First-principles data

PET-OMat-S (machine-learned potential) run on CoNi5Si3 (I-4m2) (remark: without LO-TO splitting) finished: highest-frequency Γ mode without LO–TO splitting = 406 1/cm
PET-OMAD-S (machine-learned potential) run on PtRuP (F-43m) (remark: without LO-TO splitting) finished: highest-frequency Γ mode without LO–TO splitting = 325 1/cm
LDA run on BiCa2SbO6 (R-3) finished: ΔHf = -2.4 eV/atom
optB88-vdW run on La2FeAlO6 (C2/m), +1% biaxial strain in the (001) plane finished: net magnetic moment μ = 0.5 Bohr magnetons per atom
HSE06 run on VHfS3Te (P3m1), biaxially strained by +1.5% in the (0001) plane (remark: doubtful: the k-mesh, or the interpolation on it, may be too coarse) finished: net magnetic moment μ = 0.2 Bohr magnetons per atom
r2SCAN+rVV10 run on MoVTi2Se8 (Pmm2) finished: calculated band gap = 0.0 eV
HSE06 run on Sn6InCu (R-3), -1.2% uniaxial deformation along [1-100] finished: cell volume per atom = 26 Å3/atom
HSE06 run on B2AsBi (R3m), -2% uniaxial deformation along [11-20] finished: calculated band gap = 0.6 eV
BEEF-vdW run on In2AgCoNi2 (Amm2) (remark: doubtful: it includes the strain energy of another functional's geometry) finished: ΔHf = 0.2 eV/atom
PBEsol+D3(BJ) run on C8H10N2 (P21/c) finished: conduction-band effective mass = 1.63 m_e
r2SCANh run on SnZrS2Se2 (Cm), biaxially strained by +1.5% in the (010) plane finished: calculated minimum direct band gap = 0.621 eV
PBEsol run on Mg2Cd2ZnSe5 (Cm) finished: ΔHf = -0.8 eV/atom
r2SCAN run on Cr2Te3 (R-3) finished: net magnetic moment μ = 1.2 Bohr magnetons per atom [measured: CrTe1.5 (alloy, P-31c): saturation moment per atom 0.72 μB (5 K, magnetisation isotherm)]
r2SCAN+rVV10 run on FeCs2F5 (P4/mmm) finished: calculated band gap = 2.4 eV
MS0 run on La2As4O8BrCl (I4/mmm) finished: hole conductivity effective mass (directional harmonic mean) = 0.980 m_e
MS2 run on Mo2CrSi2C5 (P3m1) finished: average DOS within approximately ±0.2 eV of the Fermi level = 0.313 states/eV per atom
r2SCAN run on CdGePBi (I212121) finished: ΔHf = 0.1 eV/atom
LDA run on GaAlAg6Sr4 (Fmm2) finished: average DOS within approximately ±0.4 eV of the Fermi level = 0.553 states/eV per atom
PET-OMat-S (machine-learned potential) run on Al4Cr3 (I4/mmm) finished: bulk modulus B0 = 139 GPa
rev-vdW-DF2 run on LiHTe (Pmc21), biaxially strained by +0.75% in the (100) plane finished: cell volume per atom = 23 Å3/atom
AM05 run on BaAs3 (C2/m) finished: average DOS within approximately ±0.2 eV of the Fermi level = 0.111 states/eV per atom
r2SCAN run on AlCo4Hf3 (R-3m), keeping the Hf3Ru4Al lattice finished: net magnetic moment μ = 0.4 Bohr magnetons per atom
r2SCAN run on Ru3Ni2GeSi4 (Amm2) finished: average DOS within approximately ±0.2 eV of the Fermi level = 0.231 states/eV per atom
r2SCAN run on CuAuK4AsP (Cm), under 2 GPa finished: calculated minimum direct band gap = 1.302 eV